ZrCa$_{6}$O$_{8}$ (Fm-3m, #225)
functional: r2SCAN
shear modulus of elasticity: 73 GPa
modulus of elasticity: 179 GPa

AlCdAgTe$_{3}$ (P-4, #81)
functional: r²SCAN+rVV10
shear modulus of elasticity: 15 GPa
modulus of elasticity: 42 GPa

Al$_{7}$Cu$_{4}$GeO$_{16}$ (P2/m, #10)
functional: r²SCAN+U
shear modulus of elasticity: 84 GPa
modulus of elasticity: 221 GPa

D8m Mo$_{5}$Si$_{3}$
functional: r2SCAN
shear modulus of elasticity: 131 GPa
modulus of elasticity: 336 GPa
observed: shear modulus = 126 GPa (single crystal, average of single-crystal elastic constants), Young's modulus = 323 GPa